{"formula": "InAl2P2As", "sg": "I-4m2", "xc": "DFT-r2SCAN", "reciprocal of the direction-averaged inverse hole effective mass [m0]": 0.283}
{"formula": "ScCuSi", "sg": "P63/mmc", "case": "-1.6% biaxial strain in the (0001) plane", "xc": "DFT-r2SCAN", "a [Å]": 3.973, "cell length c [Å]": 6.906, "crystal density [g cm⁻³]": 4.806, "mean nearest-neighbour distance [Å]": 2.486, "shortest Sc–neighbor distance in the first coordination shell [Å]": 2.871, "largest Sc–ligand distance in the first coordination shell [Å]": 2.871, "observed": "unstrained ScCuSi (TiNiSi type, Pnma): density 4.81 g/cm³ (X-ray density, X-ray diffraction)"}
{"formula": "B2 VRu", "sg": "No. 221", "case": "+3% equibiaxial strain in (110)", "xc": "DFT-PBEsol", "DOS near EF (about ±0.2 eV) [states/eV per atom]": 1.759, "average vF [10⁵ m/s]": 2.812, "strain-induced change in total energy [meV per atom]": 27.48, "half-trace of the in-plane stress tensor (compression negative) [GPa]": 10.26}
{"formula": "monoclinic TaNb2Mo3", "sg": "No. 10", "xc": "DFT-r2SCAN", "calculated band gap Eg [eV]": 0.00}
{"formula": "monoclinic Ba2CN2Br2", "sg": "No. 12", "xc": "PET-MAD-S 1.6+D3(BJ) (machine-learned potential)", "remark": "without LO-TO splitting", "highest-frequency Γ mode without LO–TO splitting [cm^-1]": 1937}
{"formula": "tetragonal Cd4HgSeTe4", "sg": "No. 82", "xc": "B3LYP", "calculated lowest direct band-gap energy E_dir [eV]": 1.329}
{"formula": "WMoIrCu", "sg": "Pmmm", "xc": "DFT-r2SCAN", "crystal density [g cm⁻³]": 15.58, "mean nearest-neighbour distance [Å]": 2.682, "a [Å]": 3.733, "b lattice parameter [Å]": 3.853, "cell length c [Å]": 3.969, "average distance from the Cu site to its 12 nearest neighbors [Å]": 2.724}
{"formula": "rhombohedral HgGa4As4Se", "sg": "No. 160", "xc": "PET-OMAD-S+D3(BJ) (machine-learned potential)", "elastic constant C44 [GPa]": 27.41, "Poisson's ratio νH in the Hill approximation": 0.293, "longitudinal wave speed cL in a polycrystal [km/s]": 4.195, "transverse sound velocity vt of the polycrystalline aggregate [km/s]": 2.271, "Debye temperature from elastic wave velocities [K]": 265.4}
{"formula": "tetragonal WRuCo2", "sg": "No. 119", "xc": "DFT-HSE06", "magnetic moment per atom [μB per atom]": 0.92}
{"formula": "tetragonal Zr4N3", "sg": "No. 139", "xc": "DFT-r2SCAN", "crystal density [g cm⁻³]": 6.967, "mean nearest-neighbour distance [Å]": 2.249, "a [Å]": 4.579, "cell length c [Å]": 9.252, "mean radius of the first coordination shell around the zirconium site [Å]": 2.285}
{"formula": "Ca2Au", "sg": "Cmce", "xc": "BLYP", "DOS near EF (about ±0.2 eV) [states/eV per atom]": 0.833}
{"formula": "hexagonal rubidium dibromoiodate (RbIBr2)", "sg": "No. 194", "xc": "DFT-r2SCAN", "average volume per atom [Å3/atom]": 54.7}
{"formula": "orthorhombic Cu2SiS2Te", "sg": "No. 44", "case": "under 16 GPa pressure", "xc": "DFT-HSE06", "calculated band gap Eg [eV]": 1.55}
{"formula": "CoNiZn2", "sg": "P4/mmm", "xc": "DFT-PBEsol", "elastic constant C13 [GPa]": 163.5, "elastic constant C33 [GPa]": 214.8, "elastic constant C44 [GPa]": 137.3, "Poisson's ratio νH in the Hill approximation": 0.316, "longitudinal wave speed cL in a polycrystal [km/s]": 5.581, "transverse sound velocity vt of the polycrystalline aggregate [km/s]": 2.897}
{"formula": "RuTiAl", "sg": "I4mm", "case": "+4.5% shear strain between [110] and [001]", "xc": "HSE12", "DOS near EF (about ±0.2 eV) [states/eV per atom]": 0.132, "spin polarization near EF [%]": 99.54, "maximum local spin moment [Bohr magnetons]": 0.701}
{"formula": "tetragonal K2ScBO4", "sg": "No. 82", "xc": "SevenNet-0 (machine-learned potential)", "VRH shear modulus G [GPa]": 27.02, "Hill-averaged Young's modulus [GPa]": 71.90, "elastic constant C11 [GPa]": 122.3, "elastic constant C12 [GPa]": 41.40, "elastic constant C13 [GPa]": 57.28, "elastic constant C33 [GPa]": 83.79}
{"formula": "orthorhombic lithium cyanide (LiCN)", "sg": "No. 62", "xc": "DFT-HSE06", "a [Å]": 8.600, "b lattice parameter [Å]": 3.687, "crystal density [g cm⁻³]": 1.019, "mean nearest-neighbour distance [Å]": 1.461, "observed": "a = 8.73, b = 3.73, c = 6.52 Å (diffraction, on the paper's own axes), density 1.0755 g/cm³ (orthorhombic)"}
{"formula": "hexagonal Sc2TiB6", "sg": "No. 191", "xc": "PET-OMAD-S (machine-learned potential)", "remark": "without LO-TO splitting", "highest-frequency Γ mode without LO–TO splitting [cm^-1]": 852}
{"formula": "MgScNO", "sg": "P4/mmm", "xc": "TM", "calculated band gap Eg [eV]": 0.95}
{"formula": "tetragonal HfTi3Pd2", "sg": "No. 99", "xc": "r2SCAN+SOC", "formation energy from the elements [eV per atom]": -0.47}
{"formula": "rhombohedral SnSiGe2", "sg": "No. 160", "case": "under 0.5 GPa pressure", "xc": "GFN1-xTB (tight binding)", "average volume per atom [Å3/atom]": 25.2}
{"formula": "tetragonal FrGaO2", "sg": "No. 122", "case": "-3.6% equibiaxial strain in (001)", "xc": "r2SCAN+D3(BJ)-ATM", "one-third of the trace of the high-frequency dielectric tensor": 3.539, "zero-frequency electronic refractive index (directional average)": 1.881, "ne − no": 0.003}
{"formula": "SrPbSO6", "sg": "P312", "case": "on the lattice of SrGeSO6", "xc": "DSH", "calculated band gap Eg [eV]": 6.28}
{"formula": "trigonal Ta2ZrMoP4", "sg": "No. 156", "xc": "DFT-PBEsol", "frequency of the lowest Γ-point optical mode (negative values denote imaginary frequencies) [cm^-1]": 106.6}
{"formula": "orthorhombic AtCl3", "sg": "No. 36", "case": "shear strain of +3.6% between the [100] and [001] directions", "xc": "r2SCAN+rVV10", "calculated band gap Eg [eV]": 1.57}
{"formula": "orthorhombic GaAl4P5", "sg": "No. 44", "xc": "DFT-r2SCAN", "remark": "without LO-TO splitting", "highest-frequency Γ mode without LO–TO splitting [cm^-1]": 455}
{"formula": "triclinic HfZr3Sb2", "sg": "No. 1", "xc": "MACE-MPA-0 (machine-learned potential)", "average volume per atom [Å3/atom]": 22.4}
{"formula": "rhombohedral YHfP2", "sg": "No. 166", "xc": "PET-MAD-S 1.6 (machine-learned potential)", "frequency of the lowest Γ-point optical mode (negative values denote imaginary frequencies) [cm^-1]": 116.0}
{"formula": "SrCa2In2As4", "sg": "C2/m", "xc": "DFT-PBEsol", "formation energy from the elements [eV per atom]": -0.78}
{"formula": "monoclinic Hf4CO", "sg": "No. 10", "xc": "HSEsol", "frequency of the lowest Γ-point optical mode (negative values denote imaginary frequencies) [cm^-1]": 89.39}
{"formula": "AgAl2O3Br", "sg": "Cm", "xc": "SevenNet-0 (machine-learned potential)", "remark": "without LO-TO splitting", "highest-frequency Γ mode without LO–TO splitting [cm^-1]": 854}
{"formula": "rhombohedral CsLaIn2Br6", "sg": "No. 146", "xc": "PET-OMat-S (machine-learned potential)", "remark": "without LO-TO splitting", "highest-frequency Γ mode without LO–TO splitting [cm^-1]": 143}